C8H6ClN3O (P-1): calculated and measured properties

### Volume
| source | value | notes |
|---|---|---|
| experiment | 10.88 Å³/atom | 296 K, diffraction |
| r2SCAN+rVV10 | 10.18 Å³/atom | calculated |